DFT results

Na2HCl (P4/mmm, tetragonal) was studied in PET-OMAD-S (machine-learned potential), where its volume per atom equals 19.4 Å^3/atom.
Within rVV10, C18H8N4O2 (C2/m, monoclinic) (at 4 GPa) is found to have a volume per atom of 8.4 Å^3/atom. When C18H8N4O2 (C2/m) at ambient pressure is measured, the volume is 10.04 Å³/atom (296 K, diffraction).
Within PET-MAD-S 1.6 (machine-learned potential), W4Ru5Ag (C2/m, monoclinic) is found to have a volume per atom of 14.7 Å^3/atom.
HgGa4As4S (R3m) was studied in DFT-r2SCAN, where its volume per atom equals 23.3 Å^3/atom.
strontium nitride fluoride (Fd-3m, cubic) was studied in SevenNet-l3i5+D3(BJ) (machine-learned potential), where its volume per atom equals 18.7 Å^3/atom.
BaSrNi2Sn2 (Cm, monoclinic) (-0.75% biaxial strain in the (001) plane) was studied in DFT-PBEsol, where its volume per atom equals 24.8 Å^3/atom.
SrFeSn2Ge (I4mm) was studied in PET-OMat-S (machine-learned potential), where its volume per atom equals 23.6 Å^3/atom.
Within DFT-r2SCAN, Hf2NbC2N (Imm2, orthorhombic) is found to have a volume per atom of 11.8 Å^3/atom.
Within MACE-MPA-0 (machine-learned potential), Fe5Pt4Ni (Pmmm, orthorhombic) (+3.6% biaxial strain in the (001) plane) is found to have a volume per atom of 14.3 Å^3/atom.
Within DFT-PBEsol, Rb2InBiBr6 (R3, rhombohedral) is found to have a volume per atom of 38.8 Å^3/atom.
Within rVV10, C9H11ClN2O (P-1, triclinic) (at 0.5 GPa) is found to have a volume per atom of 9.5 Å^3/atom. When C9H11ClN2O (P-1) at ambient pressure is measured, the volume is 10.41 Å³/atom (293 K, diffraction).
TiNbN2 (P4/mmm, tetragonal) (+1.6% biaxial strain in the (001) plane) was studied in vdW-DF-cx, where its volume per atom equals 10.4 Å^3/atom.
Within DFT-PBEsol, CsNpAgS3 (Cmcm) (+3.6% biaxial strain in the (001) plane) is found to have a volume per atom of 27.8 Å^3/atom. Experimentally, unstrained CsNpAgS3 (Cmcm) has a volume of 26.86 Å³/atom (100 K, diffraction).
Within DFT-PBEsol, MnCo5Tl6 (Cmmm, orthorhombic) (-1% biaxial strain in the (001) plane) is found to have a volume per atom of 16.1 Å^3/atom.
Li5HCl4 (I4/mmm, tetragonal) (+2% uniaxial strain along [110]) was studied in DFT-HSE06, where its volume per atom equals 15.7 Å^3/atom.
HfCuPb (P6_3/mmc, hexagonal) was studied in DFT-r2SCAN, where its volume per atom equals 19.1 Å^3/atom.